Calculated properties

We ran DFT (LDA) on ScB2As3 (P-3m1) (in the unit cell of AlB2As3) and found that its theoretical band gap is 0.0 eV.

We ran MACE-MPA-0 (machine-learned potential) on cubic BaZrO3 (Pm-3m) (+3% biaxial strain in the (001) plane) (remark: without LO-TO splitting) and found that its top optical phonon is 496 cm-1. Experiment gives unstrained BaZrO3 (cubic perovskite, Pm-3m) a highest zone-centre phonon of 520 cm⁻¹ (ceramic, IR spectroscopy).